formula & space group & case & theory & remark & atomic volume [Å³/atom] & experimental value \\
\hline
Fe$_{3}$Mn$_{2}$Pt$_{4}$Ni$_{3}$ & P2/m, monoclinic & - & DFT (PBEsol) & not the ground state & 12.7 & - \\
hcp Ti & - & +1% biaxial strain in the (11-20) plane & DFT (r2SCAN) & - & 17.5 & unstrained Ti (P63/mmc): volume = 17.66 Å³/atom (diffraction) \\
C50H60N4S2 & P-1 & at 4 GPa & rVV10 & doubtful: the cell isn't fully relaxed & 7.6 & C50H60N4S2 (P-1) at ambient pressure: volume = 9.71 Å³/atom (293 K, diffraction) \\
TiTaCo5Pt & Pmm2 & - & hybrid DFT (HSE06) & - & 11.9 & - \\